- löllingite (FeAs2), external pressure of 20 GPa: GGA-PBEsol computed smallest direct gap 0.589 eV
- AlB2-type YB2 in P6/mmm, external pressure of 8 GPa: PET-OMAD-S (machine-learned potential) (remark: without LO-TO splitting) highest zone-center phonon 663 cm⁻¹
- tetragonal In2GaPSb2 in I-4m2: GGA-PBE volume 30.8 Å³ per atom
- B1 BaTe, -1% isotropic strain within the (110) plane: GGA-PBEsol volume 41.4 Å³ per atom; vs measured: unstrained BaTe (Fm-3m): volume = 42.62 Å³/atom (diffraction)
- tetragonal GaAl2BN4 in I-42m: GGA-PBEsol volume 9.4 Å³ per atom
- trigonal CaZn2P2 in P-3m1, external pressure of 20 GPa: GGA-PBEsol change in volume -16.68 %
- halite (NaCl): PET-OMat-S (machine-learned potential) volume 23.1 Å³ per atom; vs measured: volume = 22.43 Å³/atom (298 K, diffraction)
- alpha-quartz SiO2 in P3121: DFT-LDA (remark: doubtful) hole mass (harmonic mean over directions) 3.402 m_e
- MgZnO2 in P4/mmm, -1.2% biaxial strain in the (001) plane: GGA-PBEsol electron effective mass 0.24 electron masses
- CuPt-ordered InGaP2 in R3m: GGA-PBEsol (remark: without LO-TO splitting) highest zone-center phonon 351 cm⁻¹; vs measured: InGaP2 (alloy, F-43m): highest zone-centre phonon = 372 cm⁻¹ (infrared transmission)
- cubic AgNi2Sn in Fm-3m: r²SCAN volume 14.4 Å³ per atom
- tetragonal IrCuAl2 in P4/mmm: GGA-PBE density of states within about 0.2 eV of the Fermi level 0.276 states/eV per atom, mean Fermi velocity 7.049 10⁵ m/s
- trigonal TaVN in P3m1: rev-vdW-DF2 density of states within about 0.2 eV of the Fermi level 0.462 states/eV per atom, mean Fermi velocity 4.723 10⁵ m/s
- alpha-Sn in Fd-3m, external pressure of 4 GPa: GGA-PBE density of states within about 0.2 eV of the Fermi level 0.043 states/eV per atom
- monoclinic MgCdTe2 in Cm: GGA-PBEsol mean distance from Cd to its 4 nearest neighbours 2.814 Å, mean distance from Mg to its 4 nearest neighbours 2.788 Å
- B2 CoAl in Pm-3m: r²SCAN volume 11.3 Å³ per atom
- tetragonal BaCu2O2 in I4/mmm: r²SCAN density 7.241 g/cm³, mean distance to the nearest neighbour 2.334 Å, lattice constant a 3.457 Å, lattice constant c 11.37 Å, mean distance from the O site to its 4 nearest neighbours 2.203 Å
- half-Heusler MgCuBi: DFT-LDA volume 20.4 Å³ per atom
- orthorhombic Ti2NbVN4 in Cmmm: AM05 computed band gap 0.00 eV
- Mg2Si in Fm-3m, -0.75% biaxial strain in the (001) plane: r²SCAN lowest optical phonon at the zone centre (negative if imaginary) 264.2 cm⁻¹
- zinc-blende BeSe in F-43m: PBEsol on HSE06 bands + SOC electron mobility at 300 K (mean over directions) 556.0 cm²/(V s), hole mobility at 300 K (mean over directions) 281.3 cm²/(V s)
- wurtzite BeO in P63mc, at 6 GPa: PET-OMAD-S (machine-learned potential) (remark: without LO-TO splitting) highest zone-center phonon 883 cm⁻¹; vs measured: BeO (bromellite, P63mc) at ambient pressure: highest zone-centre phonon = 1097 cm⁻¹ (Raman)
- face-centered cubic Au, external pressure of 3 GPa: DFT-LDA density of states within about 0.2 eV of the Fermi level 0.278 states/eV per atom, mean Fermi velocity 13.49 10⁵ m/s
- tetragonal Ta2RuCu in P4mm: PET-OMAD-S (machine-learned potential) volume 15.1 Å³ per atom
- AlB2-type MgB2, -2.4% isotropic strain within the (11-20) plane: GGA-PBEsol volume 9.1 Å³ per atom; vs measured: unstrained MgB2 (P6/mmm): volume = 9.68 Å³/atom (diffraction)
- ε-FeSi, external pressure of 16 GPa: MS2 computed smallest direct gap 0.606 eV; vs measured: FeSi (cubic FeSi (B20), P213) at ambient pressure: smallest direct gap = 0.07 eV (single crystal, 7 K, spectroscopic ellipsometry)
- cubic TiC in Fm-3m, using the ZrC cell parameters: GGA-PBEsol mean distance to the nearest neighbour 2.334 Å, mean distance from the Ti site to its 6 nearest neighbours 2.334 Å
- trigonal BaCd2P2 in P-3m1: PBEsol+SOC computed band gap 0.73 eV; vs measured: band gap = 1.51 eV (extrapolated with Varshni's formula, for 0 K, by photoluminescence)
- hexagonal La2O2S, external pressure of 16 GPa: GGA-PBEsol elastic constant C13 133.3 GPa, elastic constant C33 230.1 GPa, elastic constant C44 91.06 GPa, Poisson's ratio (Hill average) 0.339, longitudinal speed of sound in a polycrystal 6.246 km/s, transverse speed of sound in a polycrystal 3.084 km/s
- Cu2O in Pn-3m, at 20 GPa: DFT-LDA computed smallest direct gap 0.679 eV; vs measured: Cu2O (Pn-3m) at ambient pressure: band gap = 2.2 eV (0 K)
- trigonal Y3Mg2Tl in P-3m1: GGA-PBEsol volume 26.1 Å³ per atom
- 2H-SnS2 in P-3m1, -1.5% isotropic strain within the (0001) plane: r2SCAN+D3(BJ) hole mass (harmonic mean over directions) 0.584 m_e, energy relative to the unstrained cell 5.854 meV/atom, mean in-plane stress, positive in tension -2.621 GPa